First-principles data

We ran DFT-PBEsol on BaCu4As2 in No. 166 and found that its V/N is 17 Å³/atom. When BaCu4As2 (R-3m) is measured, the volume is 18.09 Å³/atom (diffraction). We ran BLYP on Pd3NiAu2 in No. 123 (AFM, alternating (001) planes) and found that its total magnetic moment per atom is 0.0 μ_B/atom. We ran DFT-PBEsol on CsBiSSe in No. 160 and found that its θD^el is 195.0 K. We ran rev-vdW-DF2 on V2CrS4Se2 in No. 156 and found that its V/N is 18 Å³/atom.